First-principles data

[DFT (PBEsol)] rhombohedral ordered NaCl₀.₈Br₀.₂ in R3̄m, -2.25% equibiaxial strain in (0001): unit cell dimension a = 3.911 Å, c-axis lattice parameter = 49.99 Å, ρ = 2.532 g/cm^3, average nearest-neighbor distance ⟨d_NN⟩ = 2.796 Å, shortest Na nearest-neighbour distance = 2.785 Å, longest Na–neighbour distance in the first coordination sphere = 2.894 Å
[rev-vdW-DF2] hexagonal WCrTe₄ in P6̄m2, -2.4% equibiaxial strain in (0001): unit cell dimension a = 3.494 Å
[r2SCAN meta-GGA] tetragonal Ti₃Pt₂NiGe₃ in I4̄m2, +1.2% equibiaxial strain in (001): unit cell dimension a = 4.166 Å, c-axis lattice parameter = 17.48 Å, ρ = 8.868 g/cm^3, average nearest-neighbor distance ⟨d_NN⟩ = 2.522 Å, shortest Ni nearest-neighbour distance = 2.483 Å, longest Ni–neighbour distance in the first coordination sphere = 2.493 Å
[DFT (PBE)] hexagonal Ti₃P₂S₃ in P6̄2m: unit cell dimension a = 6.793 Å, c-axis lattice parameter = 3.391 Å, ρ = 3.697 g/cm^3, average nearest-neighbor distance ⟨d_NN⟩ = 2.443 Å, shortest P nearest-neighbour distance = 2.684 Å, longest P–neighbour distance in the first coordination sphere = 2.684 Å
[DFT (PBE)] hexagonal GeSb₂Te₄ in R3̄m: unit cell dimension a = 4.325 Å, c-axis lattice parameter = 39.41 Å, ρ = 6.449 g/cm^3, average nearest-neighbor distance ⟨d_NN⟩ = 3.022 Å, shortest Ge nearest-neighbour distance = 2.988 Å, longest Ge–neighbour distance in the first coordination sphere = 2.988 Å [measured: a = 4.252, c = 41.13 Å (21-layer polytype, powder, X-ray diffraction), density 6.467 g/cm³ (stable, layered, calculated from lattice parameters)]
[DFT-LDA] HfTi2N2O in I4mm, -4.5% biaxial strain in the (001) plane: unit cell dimension a = 2.911 Å, c-axis lattice parameter = 13.30 Å, ρ = 9.381 g/cm^3, average nearest-neighbor distance ⟨d_NN⟩ = 2.052 Å, shortest O nearest-neighbour distance = 2.070 Å, longest O–neighbour distance in the first coordination sphere = 2.337 Å
[DFT (PBEsol)] orthorhombic Si₂GeO₆ in C222, uniaxial strain ∥ [100]: +0.8%: unit cell dimension a = 5.184 Å, b = 9.036 Å, c-axis lattice parameter = 5.645 Å, ρ = 2.823 g/cm^3, average nearest-neighbor distance ⟨d_NN⟩ = 1.632 Å, shortest Si nearest-neighbour distance = 1.617 Å
[DFT (PBEsol)] orthorhombic LiCaN in Pnma, -1% equibiaxial strain in (001): unit cell dimension a = 8.329 Å, b = 3.594 Å, c-axis lattice parameter = 5.527 Å, ρ = 2.450 g/cm^3, average nearest-neighbor distance ⟨d_NN⟩ = 2.167 Å, shortest Li nearest-neighbour distance = 2.048 Å [measured: LiCaN (Pnma): a = 8.471, b = 3.676, c = 5.537 Å (single crystal, single-crystal diffraction, on the paper's own axes)]
[DFT (PBE)] orthorhombic Cu₃Sn in Pmmn, -0.8% equibiaxial strain in (001): unit cell dimension a = 4.311 Å, b = 5.454 Å, c-axis lattice parameter = 4.962 Å, ρ = 8.807 g/cm^3, average nearest-neighbor distance ⟨d_NN⟩ = 2.646 Å, shortest Cu nearest-neighbour distance = 2.617 Å [measured: Cu3Sn (Pmmn): a = 4.32, b = 5.49, c = 4.74 Å (diffraction, on the paper's own axes); unstrained Cu3Sn (orthorhombic Cu3Ti type, Pmmn): density 8.9 g/cm³]
[DFT (PBEsol)] tetragonal Ba₂BiSbO₆ in P4/mmm: unit cell dimension a = 4.298 Å, c-axis lattice parameter = 8.564 Å, ρ = 7.362 g/cm^3, average nearest-neighbor distance ⟨d_NN⟩ = 2.282 Å, shortest Bi nearest-neighbour distance = 2.149 Å, longest Bi–neighbour distance in the first coordination sphere = 2.272 Å
[DFT (PBE)] Hf2S3Se, sheet: unit cell dimension a = 3.674 Å, b = 6.358 Å, average nearest-neighbor distance ⟨d_NN⟩ = 2.569 Å, separation of the outermost nuclei along the surface normal = 3.060 Å, shortest S nearest-neighbour distance = 2.542 Å, longest S–neighbour distance in the first coordination sphere = 2.560 Å
[DFT (PBE)] trigonal Cd₂SnSe₂Te in P3m1, at p = 3 GPa: unit cell dimension a = 4.158 Å, c-axis lattice parameter = 10.12 Å, ρ = 6.898 g/cm^3, average nearest-neighbor distance ⟨d_NN⟩ = 2.892 Å, shortest Sn nearest-neighbour distance = 2.962 Å, longest Sn–neighbour distance in the first coordination sphere = 3.073 Å
[r2SCAN meta-GGA] hexagonal ordered Hf₀.₅Zr₀.₅ in P6̄m2, -4.5% equibiaxial strain in (0001): unit cell dimension a = 3.073 Å, c-axis lattice parameter = 5.275 Å, ρ = 10.38 g/cm^3, average nearest-neighbor distance ⟨d_NN⟩ = 3.073 Å, shortest Zr nearest-neighbour distance = 3.073 Å, longest Zr–neighbour distance in the first coordination sphere = 3.179 Å
[DFT (PBE)] rhombohedral Ge₃Si₅C₅Sn₃ in R3m: unit cell dimension a = 3.592 Å, c-axis lattice parameter = 71.70 Å, ρ = 4.815 g/cm^3, average nearest-neighbor distance ⟨d_NN⟩ = 2.094 Å, shortest C nearest-neighbour distance = 1.886 Å, longest C–neighbour distance in the first coordination sphere = 2.236 Å
[DFT (PBEsol)] beta-Co, at p = 5 GPa: unit cell dimension a = 3.454 Å, ρ = 9.501 g/cm^3, average nearest-neighbor distance ⟨d_NN⟩ = 2.442 Å, shortest Co nearest-neighbour distance = 2.442 Å, longest Co–neighbour distance in the first coordination sphere = 2.442 Å, relative volume change = -1.876 % [measured: Co (fcc, Fm-3m) at ambient pressure: a = 3.55 Å (298 K); Co (β, fcc (A1), Fm-3m) at ambient pressure: density 8.7 g/cm³ (291 K)]
[DFT (PBE)] rhombohedral CoCO₃ in R3̄c, ferromagnetically ordered: unit cell dimension a = 4.692 Å, c-axis lattice parameter = 15.01 Å, ρ = 4.143 g/cm^3, average nearest-neighbor distance ⟨d_NN⟩ = 1.463 Å [measured: CoCO3 (calcite type, R-3c): a = 4.662, c = 14.963 Å; CoCO3 (sphaerocobaltite, R-3c): density 4.13 g/cm³]